DFT results

ZnAlSbTe in #26 was studied in DFT-HSE06, where its theoretical band-gap energy equals 2.1 eV.
Within DFT-HSE06, CrNbI6 in P-31m is found to have a theoretical band-gap energy of 0.9 eV.
LiBeCl3 in #12 was studied in r2SCAN0, where its theoretical band-gap energy equals 8.6 eV.
In the lab, SnTe (Fm-3m) shows a band gap of 0.18 eV (rock salt). rocksalt SnTe was studied in DFT-HSE06, where its theoretical band-gap energy equals 0.2 eV.
Within r2SCANh, SrAcCuH6 in #8 is found to have a theoretical band-gap energy of 1.5 eV.
In experiments on PtSb (P63/mmc), the band gap is 0 eV (B8_1, a metal, no gap). Within DFT-r2SCAN, stumpflite (PtSb) is found to have a theoretical band-gap energy of 0.0 eV.
NbRh3B in #221 was studied in DFT-r2SCAN, where its theoretical band-gap energy equals 0.0 eV.
IrSBr5 in #5 was studied in r2SCAN+rVV10, where its theoretical band-gap energy equals 1.6 eV.